First-principles data

With r2SCAN+D4, we obtain for Sr2CaPBi (space group P4/mmm) (at 6 GPa) an atomic volume of 31 Å^3/atom.
Calculations on Ti8CdCu3 (space group C2/m) (+2.4% uniaxial strain along [001]) with PET-OMAD-S (machine-learned potential) yield an atomic volume of 16 Å^3/atom.
Calculations on Ti2Mo2SSe7 (space group P3m1) with rev-vdW-DF2 yield an atomic volume of 21 Å^3/atom.
Calculations on IrCo3Ni (space group Imm2) (-2% biaxial strain in the (010) plane) with DFT-r2SCAN yield an atomic volume of 11 Å^3/atom.
Calculations on CaSn2 (space group R-3m) with WC yield an atomic volume of 31 Å^3/atom.
Calculations on LiCoCl3 (space group Cmc21) (spins alternating (001) planes) with r2SCAN+D3(BJ) yield an atomic volume of 21 Å^3/atom.
Calculations on Al5N3PAs (space group C222_1) with DFT-r2SCAN yield an atomic volume of 14 Å^3/atom.
With MACE-MPA-0 (machine-learned potential), we obtain for MnNiV2O7 (space group C2) (-1.5% uniaxial strain along [001]) (remark: not the ground state) an atomic volume of 13 Å^3/atom.
Calculations on HfMoWN3 (space group Imm2) (at 2.5 GPa) with DFT-PBEsol yield an atomic volume of 11 Å^3/atom.
With DFT (LDA), we obtain for NpCo2Ge2 (space group I4/mmm) an atomic volume of 15 Å^3/atom.
Calculations on HfTiSiGe (space group P21/m) (+2.4% biaxial strain in the (001) plane) with DFT-PBEsol yield an atomic volume of 17 Å^3/atom.
Calculations on HfCu5Au4 (space group C2/m) with DFT-PBEsol yield an atomic volume of 15 Å^3/atom.
With DFT-PBEsol, we obtain for PdCu2Te6 (space group P-31m) an atomic volume of 23 Å^3/atom.
Calculations on rutile-type RuO2 with MACE-MPA-0 (machine-learned potential) yield an atomic volume of 11 Å^3/atom. As measured, RuO2 (P42/mnm) has a volume of 10.46 Å³/atom (diffraction).
Calculations on InBi (space group P4/nmm) with DFT (LDA) yield an atomic volume of 29 Å^3/atom. Experiment gives it a volume of 29.88 Å³/atom (diffraction).
With CHGNet 0.3.0+D3(BJ) (machine-learned potential), we obtain for Mo3Se4Te2 (space group P3m1) (at 2 GPa) an atomic volume of 21 Å^3/atom.